First-principles data

NiCuSn in P3m1 by DFT-r2SCAN → near-Fermi-level density of states (DOS, window half-width ≈ 0.2 eV) 0.528 states/eV per atom, mean Fermi velocity ⟨vF⟩ 6.053 10⁵ m/s, direction-averaged ωp 6.474 eV, ab-plane unscreened plasma frequency 6.489 eV, ħω_p,c 6.444 eV, direction-averaged ρλ 8.442 10⁻¹⁶ Ω m²
rosiaite (lead metaantimonate) by DFT (LDA) → theoretical minimum vertical band gap 2.407 eV
L21 ZrAu2In by DFT-PBEsol → compression modulus 143 GPa
wurtzite zinc selenide in P63mc, under an applied pressure of 1 GPa by DFT-PBEsol → mean atomic volume 22.1 Å3/atom [lab value: ZnSe (P63mc) at ambient pressure: volume 22.39 Å³/atom (diffraction)]